Calculations on Sn₂GaAu₂ (Cmc2₁) (+1.2% uniaxial strain along [010]) with HSE12s yield a computed band gap of 0.0 eV.
Calculations on RuFeIr6 (P4/mmm) with PET-OMat-S (machine-learned potential) yield a compression modulus of 244 GPa.
Calculations on Ni3AuIn2 (P6/mmm) with PBEsol yield a DOS near EF (about ±0.2 eV) of 0.805 states/eV per atom, a G_Hill of 46.69 GPa, a VRH Young's modulus of 125.0 GPa, an elastic stiffness c11 of 207.3 GPa, an elastic stiffness c12 of 125.8 GPa and an elastic stiffness c13 of 68.90 GPa.
With PBEsol, we obtain for AlVSrS₄ (P4/nbm) a G_Hill of 16.24 GPa, a VRH Young's modulus of 42.55 GPa, an elastic stiffness c11 of 61.36 GPa, an elastic stiffness c12 of 19.66 GPa, an elastic stiffness c13 of 19.70 GPa and an elastic stiffness c33 of 104.2 GPa.
With PBEsol, we obtain for Sn₃Co₂ (P-4c2) (remark: doubtful) a degree of spin polarisation around EF of -11.37 % and a maximum local spin moment of 0.500 μB.
Calculations on Ni₃Pt₃TiHf (Fmmm) (at 3 GPa) with r2SCAN yield a unit-cell parameter a of 7.539 angstrom, a unit-cell edge length b of 7.677 angstrom, a lattice parameter c of 15.15 angstrom, a density of 14.96 g/cm3, a mean nearest-neighbour distance of 2.624 angstrom and a minimum first-shell coordination distance d_min of Ni of 2.610 angstrom.
With LDA, we obtain for CSe2 (Pnma) a mean atomic volume of 25 Å³/atom.
Calculations on BiMn₂Sb₃ (Fmm2) (on the lattice of Ti2BiSb3) with r2SCAN yield a net magnetization of 1.2 μ_B/atom.
With PBEsol, we obtain for GaAlMn₂Ge₂ (Imma) (spins alternating (110) planes) a DOS near EF (about ±0.4 eV) of 0.799 states/eV per atom, a maximum local spin moment of 2.183 μB and an energy difference ΔE with respect to the ferromagnetically initialised state of 159.1 meV per Mn atom.
With PBEsol, we obtain for In₂LaTlCl₆ (R3) (remark: doubtful) a direction-averaged hole mass mh (harmonic mean) of 2.233 m_0 and an isotropic aggregate VP of 2.155 km/s.
With vdW-DF, we obtain for HgO (R3m) (remark: doubtful: it relaxed to a cell whose proportions differ from the given one's by over 8%) a mean atomic volume of 17 Å³/atom. In experiments on HgO (Imm2), the volume is 16.13 Å³/atom (diffraction).
With PBEsol, we obtain for Ru₂Co₇Y₃ (R-3m) a mean atomic volume of 14 Å³/atom.
Calculations on Ag2ZnCl4 (Aem2) with PBEsol yield a density of 4.088 g/cm3, a mean nearest-neighbour distance of 2.347 angstrom, a unit-cell parameter a of 7.860 angstrom, a unit-cell edge length b of 7.514 angstrom and a lattice parameter c of 11.63 angstrom.
Calculations on Ni₂ZrSi₂ (I4/mmm) (-1% biaxial strain in the (001) plane) with CHGNet 0.3.0 (machine-learned potential) yield an E(ε) − E(0) of 1.280 meV per atom and an average in-plane stress (tensile positive) of -1.405 GPa.
Calculations on GaIn₂LiI₄ (P2/m) with HSE06 yield a computed smallest valence-to-conduction band gap at the same k-point of 1.315 eV.
Calculations on Pu₂O₂S (P-3m1) (+0.8% uniaxial strain along [0001]) with HSE06 yield a mean atomic volume of 18 Å³/atom. Measurements on unstrained Pu2O2S (P-3m1) find a volume of 18.13 Å³/atom (diffraction).